DFT results

formula & symmetry & system & theory & remark & volume [Å³ per atom] & measured \\
\hline
Bi2S2Te & R3m & - & optPBE-vdW & - & 30.1 & - \\
C6H11NO5 & P1 & +1% uniaxial strain along [010] & rVV10 & - & 8.1 & unstrained C6H11NO5 (P1): volume 8.15 Å³/atom (150 K, diffraction) \\
Ti$_4$O$_5$ & I4/m & -2% biaxial strain in the (001) plane & DFT (r2SCAN) & - & 9.7 & - \\
LiLaTi$_2$O$_6$ & Amm2 & - & DFT-PBEsol & - & 11.6 & - \\
FeCo$_3$Ni$_3$ & P6$_3$/m & -2.4% biaxial strain in the (0001) plane & EAM (force field) & - & 10.7 & - \\
Lu9ZnGa2 & Cmmm & - & hybrid DFT (HSE06) & - & 26.2 & - \\
C$_{18}$H$_{10}$F$_6$ & P$\bar{1}$ & at 4 GPa & r2SCAN+D3(BJ) & - & 8.4 & C18H10F6 (P-1) at ambient pressure: volume 10.45 Å³/atom (183 K, diffraction) \\
Mn$_8$C & Fm$\bar{3}$m & - & hybrid DFT (HSE06) & doubtful & 15.9 & - \\
Sn$_3$Pt$_2$Se$_{10}$ & P$\bar{3}$m1 & +2% biaxial strain in the (0001) plane & rev-vdW-DF2 & - & 24.1 & - \\
Y2Fe2In & Cmmm & -1.6% biaxial strain in the (010) plane & DFT (r2SCAN) & - & 20.4 & - \\
IrMn2Al3 & P4/mmm & - & SevenNet-0 (machine-learned potential) & - & 13.1 & - \\
Sr$_8$CuN$_4$ & R$\bar{3}$m & - & PET-OMAD-S (machine-learned potential) & - & 27.2 & - \\
HfTa$_2$VO$_8$ & C222 & - & DFT-PBEsol & - & 12.8 & - \\
Sr$_2$FeO$_3$Cl & P4/nmm & - & r2SCAN+D3(BJ) & - & 15.7 & volume 15.72 Å³/atom (diffraction) \\
Sn3Si2 & R-3m & at 0.5 GPa & DFT (r2SCAN) & - & 28.5 & - \\
PrAg3Sb2 & P-3m1 & - & DFT (r2SCAN) & - & 23.7 & - \\